First-principles data

[MACE-MPA-0 (machine-learned potential)] HfSiC2 (space group R3m, rhombohedral), -2.4% equibiaxial strain in (0001): volume = 13.1 Å³/atom
[DFT-LDA] delafossite silver indium oxide (space group R-3m, rhombohedral), at 20 GPa: calculated smallest direct gap = 1.325 eV; vs observed: AgInO2 (3-layer polytype, R-3m) at ambient pressure: smallest direct gap = 3.0 eV (powder, diffuse reflectance)
[DFT (PBEsol)] InLu2N3 (space group P-3m1, trigonal): elastic Debye temperature = 449.3 K
[DFT (PBE)] Mo (space group Im-3m), +3% uniaxial strain along [111], other dimensions held: calculated band gap = 0.00 eV; vs observed: unstrained Mo (Im-3m): band gap = 0 eV (a metal, no gap)